{"compound": "Ga4 S1 Se1 Te2", "space_group": "P3m1", "system": "biaxially strained by -2.4% in the (0001) plane", "method": "GW (G₀W₀@PBE)", "calculated VBM–CBM gap [eV]": 0.99}
{"compound": "As1 In5 N2 Sb2", "space_group": "C2", "method": "PET-MAD-S 1.6 (machine-learned potential)", "GH [GPa]": 29.90, "VRH-averaged elastic modulus E [GPa]": 78.44, "Poisson's ratio (Hill)": 0.312, "speed of sound (longitudinal, polycrystalline) [km s⁻¹]": 4.167, "shear sound speed (polycrystalline) [km s⁻¹]": 2.179, "Debye temperature derived from elastic moduli [K]": 250.7}
{"compound": "Ge1 Sc2 Te4", "system": "atomically thin sheet", "method": "r2SCAN", "calculated VBM–CBM gap [eV]": 1.15}
{"compound": "Ge1 Si1", "space_group": "P6₃/mmc", "method": "MACE-MPA-0 (machine-learned potential)", "GH [GPa]": 21.51, "VRH-averaged elastic modulus E [GPa]": 59.01, "relative total energy (I-4m2 phase taken as zero) [meV atom⁻¹]": 343.8}
{"compound": "Ru2RhPt", "space_group": "P3m1", "system": "-2.4% uniaxial strain along [1-100]", "method": "PBEsol", "energy difference ΔE with respect to the unstrained lattice [meV atom⁻¹]": 11.22, "uniaxial tensile stress (negative in compression) [GPa]": -11.13}
{"compound": "Hg1 S4 Zn3", "space_group": "Pm", "method": "r2SCAN", "remark": "without LO-TO splitting", "maximum zone-center phonon frequency (no LO-TO splitting) [1/cm]": 340}
{"compound": "Au3In", "space_group": "Pm-3m", "method": "r2SCAN", "density of states within about 0.2 eV of the Fermi energy [states/eV per atom]": 0.291, "mean Fermi velocity ⟨vF⟩ [10⁵ m/s]": 13.05}
{"compound": "BGaAl2Sb4", "space_group": "Cm", "method": "r2SCAN", "cell volume per atom [Å³/atom]": 26.3}
{"compound": "Ge1 Nb1 Si1 Ti1", "space_group": "Pmm2", "system": "biaxially strained by +1% in the (001) plane", "method": "RPBE", "density of states within about 0.2 eV of the Fermi energy [states/eV per atom]": 0.557}
{"compound": "F5 Fe1 K2", "space_group": "C2/m", "method": "PBE+U", "unit-cell parameter a [Å]": 13.26, "b-axis length [Å]": 5.823, "unit-cell parameter c [Å]": 7.454, "β (conventional cell) [deg]": 118.0, "measured": "a = 13.092, b = 5.731, c = 7.311 Å (powder diffraction, on the paper's own axes)"}
{"compound": "CaAl2S4", "space_group": "Fd-3m", "method": "PBEsol", "ρ [g/cm3]": 2.548, "mean NN distance [Å]": 2.476, "unit-cell parameter a [Å]": 10.50, "mean Ca-site bond distance (CN = 4) [Å]": 2.592}
{"compound": "Al3 As2 P1", "space_group": "P3m1", "system": "biaxially strained by -2.4% in the (0001) plane", "method": "PET-OMAD-S (machine-learned potential)", "cell volume per atom [Å³/atom]": 21.3}
{"compound": "wurtzite InN", "space_group": "P63mc", "system": "-1% uniaxial strain along [0001]", "method": "PBEsol", "unit-cell parameter a [Å]": 3.542, "unit-cell parameter c [Å]": 5.650, "ρ [g/cm3]": 6.971, "mean NN distance [Å]": 2.151, "min. N–1NN distance [Å]": 2.151, "distance from nitrogen to the furthest atom in its first coordination sphere [Å]": 2.157, "measured": "unstrained InN (P63mc): density 6.88 g/cm³; unstrained InN (wurtzite, P63mc): a = 3.548 Å (298 K)"}
{"compound": "Cu2 Lu1 Y1", "space_group": "Fm-3m", "method": "PBE", "cell volume per atom [Å³/atom]": 20.4}
{"compound": "C1 Ge1 Sn2", "space_group": "P-4m2", "method": "r2SCAN", "calculated VBM–CBM gap [eV]": 0.00}
{"compound": "Hf2ZrTiO8", "space_group": "I-4", "system": "-2.4% biaxial strain in the (100) plane", "method": "r2SCAN+D3(BJ)", "cell volume per atom [Å³/atom]": 10.5}